DFT results

Within GFN1-xTB (tight binding), NbSSe in P-6m2 (uniaxial [0001] strain of -1.5%) is found to have a DOS within ~0.4 eV of EF of 1.030 states/eV per atom, a total energy per atom referenced to zero strain of 2.082 meV atom⁻¹ and a tension-positive uniaxial stress of -2.566 GPa.

Within PBE+D3(BJ), CuHP2O6 in R32 is found to have a formation enthalpy of -1.01 eV atom⁻¹.

Within MACE-MPA-0 (machine-learned potential), Pd2Co3 in R-3m is found to have a formation enthalpy of 0.09 eV atom⁻¹.

Mo2NbCN2 in Pm was studied in PBEsol, where its average distance from the Mo site to its first coordination shell equals 2.077 Å.

Within EAM (force field), NiAgCu2 in R-3m is found to have an elastic tensor component C44 of 27.22 GPa, a VRH Poisson's ratio of 0.382, a polycrystalline longitudinal sound velocity of 4.107 km/s, a vt (polycrystal) of 1.793 km/s and a Debye temperature from elastic wave velocities of 254.1 K.

Within PBE, PbSi2C3 in Imm2 (remark: without LO-TO splitting) is found to have a highest-frequency Γ mode without LO–TO splitting of 824 cm-1.

InGaZnO4 in R3m (-0.8% (0001) biaxial strain) was studied in r2SCAN+rVV10 (remark: doubtful), where its orientationally averaged effective hole mass (harmonic average) equals 1.182 m₀.

GdAg3Al7 in R-3c was studied in PBE+U, where its lattice constant a equals 8.168 Å and its lattice parameter c equals 21.25 Å.

Within HSE06, Bi2InSbSe6 in R3m is found to have a calculated bandgap energy of 0.60 eV.

Measurements on unstrained Zr2Si (tetragonal, I4/mcm) find a = 6.609 Å and a density of 5.99 g/cm³ (theoretical density). Zr2Si in I4/mcm (+1.5% (001) biaxial strain) was studied in PBEsol, where its lattice constant a equals 6.658 Å, its lattice parameter c equals 5.215 Å, its crystal density equals 6.049 g cm⁻³, its avg. NN distance rNN equals 2.754 Å, its minimum first-shell coordination distance d_min of Zr equals 2.827 Å and its longest Zr–neighbour distance in the first coordination sphere equals 3.548 Å.

Within LDA, ordered Al0.75In0.25 in I4/mmm (-1% (001) biaxial strain) (remark: doubtful: the k-mesh, or the interpolation on it, may be too coarse) is found to have a volume of 18.0 Å³/atom.

Within PET-OMat-S (machine-learned potential), Ta2NbC3 in P-6 is found to have a bulk modulus of 251 GPa.

In the lab, unstrained WSe2 (P63/mmc) shows a volume of 20.26 Å³/atom (diffraction). 2H-WSe2 (+2% (0001) biaxial strain) was studied in GFN1-xTB (tight binding), where its volume equals 19.5 Å³/atom.

Within PET-OMAD-S (machine-learned potential), Ba2ScVN4 in P4mm (remark: without LO-TO splitting) is found to have a highest-frequency Γ mode without LO–TO splitting of 864 cm-1.

CoCuInAl in P4mm was studied in PBE, where its magnetization M equals 0.14 μB/atom.

ZnSnO2 in P4mm was studied in MACE-MPA-0+D3(BJ) (machine-learned potential) (remark: doubtful: it relaxed to a cell whose proportions differ from the given one's by over 8%; without LO-TO splitting), where its highest-frequency Γ mode without LO–TO splitting equals 532 cm-1.

Experimentally, Tl3AsSe3 (R3m) has a refractive index of 3.15 (single crystal, at 3390 nm, light polarised perpendicular to [100]). Within r2SCAN, Tl3AsSe3 in R3m (remark: doubtful) is found to have a mean clamped-ion dielectric constant of 9.582 and a n∞ (orientational average) of 3.095.

In the lab, GaAs (F-43m) shows a shear modulus of 46.6 GPa, a Young's modulus of 118 GPa, a C11 of 118.8 GPa (single crystal, 293 K, ultrasonic), a C12 of 53.8 GPa (cubic, single crystal) and a C44 of 59.4 GPa (at room temperature, on a single crystal). Within LAK, cubic GaAs is found to have a Hill-averaged shear modulus GH of 47.13 GPa, a Hill Young's modulus EH of 114.5 GPa, an elastic tensor component C11 of 111.2 GPa, an elastic tensor component C12 of 44.88 GPa and an elastic tensor component C44 of 59.65 GPa.

Experimentally, Nb2O5 (α) has an electron mass of 4 m_e (oxygen-deficient, n-type, Seebeck effect). zeta-Nb2O5 (uniaxial [100] strain of -1%) was studied in PBEsol, where its average electron effective mass equals 1.19 m₀.

Experimentally, MgH2 (P42/mnm) has a bulk modulus of 43 GPa (give or take 2, at room temperature). α-MgH2 in P42/mnm was studied in PET-MAD-S 1.6 (machine-learned potential), where its bulk modulus equals 51 GPa.

Within LDA, beta-Sn3N4 is found to have a volume of 16.2 Å³/atom.

Experiment gives unstrained LaOCl (PbFCl type, P4/nmm) a = 4.113, c = 6.871 Å (X-ray diffraction) and a density of 5.41 g/cm³ (X-ray density from lattice constants, X-ray diffraction). matlockite-type LaOCl (+1.5% (001) biaxial strain) was studied in PBE, where its lattice constant a equals 4.191 Å, its lattice parameter c equals 6.860 Å, its crystal density equals 5.246 g cm⁻³, its avg. NN distance rNN equals 2.650 Å, its minimum first-shell coordination distance d_min of O equals 2.407 Å and its longest O–neighbour distance in the first coordination sphere equals 2.407 Å.

Na2HCl in P4/mbm was studied in PBE, where its formation enthalpy equals -0.86 eV atom⁻¹.

AuSb2GaTe5 in P-3m1 (+1.5% shear, axes [0001] and [1-100]) was studied in rVV10, where its DOS within ~0.4 eV of EF equals 0.481 states/eV per atom, its total energy per atom referenced to zero strain equals 0.297 meV atom⁻¹ and its τ equals 0.228 GPa.